Simulation summary

| crystal | symmetry | system | functional | remark | volume [Å³ per atom] | lab value |
|---|---|---|---|---|---|---|
| SnZr3CGe3 | P3m1 | - | DFT (r2SCAN) | - | 20.9 | - |
| As2CaMn2 | P-3m1, no. 164 | - | DFT-PBEsol | not the ground state | 18.1 | - |
| Al4As4InN | R3m, no. 160 | - | DFT (LDA) | - | 20.8 | - |
| ordered PbS0.75Se0.25 | C2/m, no. 12 | - | hybrid DFT (HSE06) | - | 27.3 | - |
| MgHg2ZnTe4 | I-42m | - | PET-OMat-S (machine-learned potential) | - | 34.3 | - |
| La2RuSe | R-3m, no. 166 | - | DFT-PBEsol | - | 26.6 | - |
| Cu2ZnSnSe4 | Pmn21 | - | DFT-PBEsol | - | 22.6 | Cu2ZnSnSe4 (I-42m): volume 22.93 Å³/atom (diffraction) |
| SeTe5Zr3 | P3m1, no. 156 | -1.6% (0001) biaxial strain | rVV10 | - | 29.9 | - |